compound; symmetry; theory; result; experiment
magnesium dihydride; Pmmm, No. 47; r2SCAN; cell volume per atom 12.9 Å3/atom; MgH2 (P42/mnm): volume = 10.27 Å³/atom (diffraction)
potassium tetrathiovanadate(V); Cmc21, No. 36; r2SCAN+rVV10; magnetic moment 0.00 μB/atom; -
hexasodium disilicate; R-3, No. 148; PBEsol; D_calc 2.77 g/cm³; -
AlAs3Ca3; Pnma, No. 62; HSE06; calculated bandgap energy 1.33 eV; -
CuMnO3; Pnma, No. 62; r2SCAN; heat of formation -1.43 eV/atom; -
Na3Sc2(PO4)3; Cc; HSE06; cell volume per atom 12.8 Å3/atom; volume = 13.03 Å³/atom (diffraction)
AlCrSi; P4/nmm, No. 129; r2SCAN; magnetic moment 0.00 μB/atom; -
RbClO4; P4/nbm; HSE06; calculated direct gap E_g^dir 7.46 eV; -
FeO3Rb3; P21/m, No. 11; r2SCAN; "D_calc 3.73 g/cm³; energy relative to the most stable decomposition products 63 meV atom⁻¹; E_coh 3.71 eV/atom"; -
O4Pd2Zn; I41/amd, No. 141; r2SCAN; "maximum local moment m_max 0.52 μB; magnetisation μ_0M 0.00 T; ferromagnetic stabilization energy relative to the lowest competing magnetic order -8 meV per magnetic atom"; -
Br6Cs2Sb; R-3m, No. 166; r2SCAN; heat of formation -1.30 eV/atom; Br6Cs2Sb (I41/amd): formation enthalpy = -268.3 kcal/mol (298 K)
lithium cobaltate; Fd-3m, No. 227; PBE; heat of formation -1.48 eV/atom; LiCoO2 (R-3m): formation enthalpy = -678.1 kJ/mol (powder, 298 K, high-temperature oxide melt drop solution calorimetry)